According to r2SCAN+SOC, a neutral Zn-on-Al antisite in Ag3Zn3Al (P63/m) (28-atom cell) (remark: doubtful) has a DOS near EF (about ±0.4 eV) of 0.224 states/eV per atom.
At the GGA-PBEsol level, Cd8 Se1 Te7 (R3m) shows a Hill shear modulus of 14.22 GPa, an aggregate Young's modulus Y (VRH) of 38.36 GPa, a C11 of 65.15 GPa and a C12 of 32.61 GPa.
At the PBEsol+DMFT level, a neutral vacant manganese site (Va(Mn)) in Mn1 Pt6 Y1 (P4/mmm) (cell size N_atoms = 32) shows a largest long-lived d-shell local moment in the paramagnetic state of 4.006 μB and a largest instantaneous d-electron local moment of 4.101 μB.
At the DFT-LDA level, Ni2 S2 Se1 Sn1 (C2/m) shows a DOS near EF (about ±0.4 eV) of 0.540 states/eV per atom.
At the HSE level, a (010) slab of lithium zinc orthogermanate (Li₂ZnGeO₄) (Pmn2₁) (thickness t = 11.0 Å) shows a CBM depth below vacuum of 2.20 eV.
According to r²SCAN, Ta substituting for Zr (site 1 of 2) in HfZr6In (P-6m2) (8.33% Ta) has a DOS near EF (about ±0.4 eV) of 0.913 states/eV per atom.
According to MS-PBEl, a (100) slab of Bi1 Mg8 (I4/mmm) (thickness t = 4.9 Å) has a work function φ of 3.41 eV.
At the HSE level, Co substituting for Fe (site 1 of 5) in Fe11Si (C2/m) (1 in 33) shows a DOS near EF (about ±0.4 eV) of 0.381 states/eV per atom, a DOS spin polarization near EF of -37.37 %, a net magnetic moment of the simulation cell (spin only) of 91.06 μB and a maximum site-projected spin moment of 3.064 μB.
At the r²SCAN level, a magnesium-on-silver substitution (Mg(Ag)) in Ag1 Ba5 (P4/mmm) (1/4 substitution) shows a lattice constant a of 4.285 Å, a cell parameter along the c axis of 18.22 Å, an average distance from the dopant site to its 8 nearest neighbors of 3.670 Å and an atomic volume change ΔΩ/Ω0 of 1.935 %.
According to GGA-PBEsol, a (100) slab of Ba1 Ca1 Pt1 (P4/nmm) (thickness t = 11.8 Å) has a surface energy per unit area of 0.48 J m⁻².
At the HSE level, a (101) slab of Ge1 Mo4 Si2 V1 (I4/mcm) (thickness t = 10.8 Å) shows a DOS near EF (about ±0.2 eV) of 0.553 states/eV per atom.
According to DFT-LDA, Co1 Mn2 Ni8 Pt1 (P2/m) (remark: doubtful: it includes the strain energy of another functional's geometry) has an enthalpy of formation of 0.03 eV atom⁻¹.
According to r2SCAN0, an yttrium-on-silver substitution (Y(Ag)) in silver aluminum ditelluride (AgAlTe₂) (I4̄2d) (1/10 substitution) (remark: doubtful: the k-mesh, or the interpolation on it, may be too coarse) has a computed widest band gap in the vicinity of the Fermi level of 1.909 eV, a net magnetic moment of the simulation cell (spin only) of 2 μB and a maximum site-projected spin moment of 0.392 μB. Experimentally, undoped AgAlTe2 (I-42d) has a band gap of 2.27 eV (300 K, room-temperature measurement quoted from Tell et al.).
At the GGA-PBEsol level, Ca2 Mg3 Zn1 (P6₃/mmc) shows a mean atomic volume of 25.1 Å3/atom.
At the GAM level, a lithium-on-gold substitution (Li(Au)) (site 1 of 3) in Au4 Ba2 Sb1 Sn3 (C222) (1/12 substitution) (remark: doubtful: it includes the strain energy of another functional's geometry) shows a substitution energy E_sub of 0.25 eV.
At the PET-OMat-S (machine-learned potential) level, a (010) slab of As4 Ga4 In1 Sb1 (Cm) (thickness t = 6.2 Å) shows a surface energy per unit area of 0.51 J m⁻².
At the r2SCAN+rVV10 level, SnGeSe2 (P21/m) shows an average interlayer spacing of 5.670 Å.
According to HSE, a (110) slab of Pd3 Sc2 Zr1 (P4/mmm) (thickness t = 4.6 Å) has a work function φ of 3.47 eV.
At the HSE level, As1 Cu1 O1 Th1 (P4/nmm) shows a DOS near EF (about ±0.2 eV) of 0.018 states/eV per atom.
At the r²SCAN level, a (110) slab of Cu2 Y3 (Cmmm) (thickness t = 8.5 Å) shows a surface energy per unit area of 1.27 J m⁻².
According to r²SCAN, a (010) slab of Ag1 La2 Mg4 Pt1 (Amm2) (thickness t = 4.4 Å) has a DOS near EF (about ±0.2 eV) of 0.741 states/eV per atom.
At the r²SCAN level, a sheet of Nb3ReSe8 (Cm) (1 layer) shows a magnetization M of 0.16 μ_B/atom.
At the r²SCAN level, a (100) slab of In1 La2 Ni2 (P4/mbm) (thickness t = 11.3 Å) shows a mean distance to the closest neighbouring atom of 2.692 Å, a geometric slab thickness excluding atomic radii of 10.29 Å and a minimum atomic pair distance r_min of 2.426 Å.
At the HSEsol level, an aluminum-on-gallium substitution (Al(Ga)) (site 1 of 3) in Ba2 Ga4 Pd3 Sn1 (C222) (1/12 substitution) shows a DOS near EF (about ±0.4 eV) of 0.450 states/eV per atom.
According to DFT-LDA, a silicon-on-oxygen substitution (Si(O)) (4-fold site) in Ge1 O8 Zr3 (I4̄2m) (1/16 substitution) has a computed widest band gap in the vicinity of the Fermi level of 0.941 eV and a computed E_LUMO − E_HOMO of 0.941 eV.
At the GGA-PBEsol level, Cs2 Li1 Sb1 (Cmcm) shows a Hill shear modulus of 5.48 GPa, an aggregate Young's modulus Y (VRH) of 14.39 GPa, a VRH Poisson's ratio of 0.312, a longitudinal sound velocity vl (polycrystalline) of 2.258 km s⁻¹ and a speed of sound (shear waves, polycrystal) of 1.181 km s⁻¹.
At the PET-OMAD-S (machine-learned potential) level, Ag8 Ca2 Ge1 La2 Si7 (Imma) (distant pair) shows an E(pair) − E(isolated defects) of 0.002 eV.
According to r²SCAN, Au1 Hf3 N1 (R3̄m) has a lattice constant a of 6.201 Å and a cell parameter along the c axis of 7.598 Å.
At the HSE level, a (112̄0) slab of Hg2 Te5 Zn3 (R3m) (thickness t = 8.8 Å) shows a mean distance to the closest neighbouring atom of 2.654 Å, a geometric slab thickness excluding atomic radii of 7.525 Å and a minimum atomic pair distance r_min of 2.601 Å.
At the r²SCAN level, Li2 S3 Si1 (Imm2) shows a median optical transition energy of 7.662 eV.
According to r2SCAN+SOC, a gold-on-copper substitution (Au(Cu)) in Cu1 Te4 Y5 (I4/m) (1/4 substitution) has a DOS near EF (about ±0.4 eV) of 0.499 states/eV per atom.
According to DFT-LDA, a carbon-on-oxygen substitution (C(O)) (6-fold site) in Cu2 O3 Sr1 (Cmmm) (with 16.7% carbon) has a DOS near EF (about ±0.4 eV) of 0.476 states/eV per atom.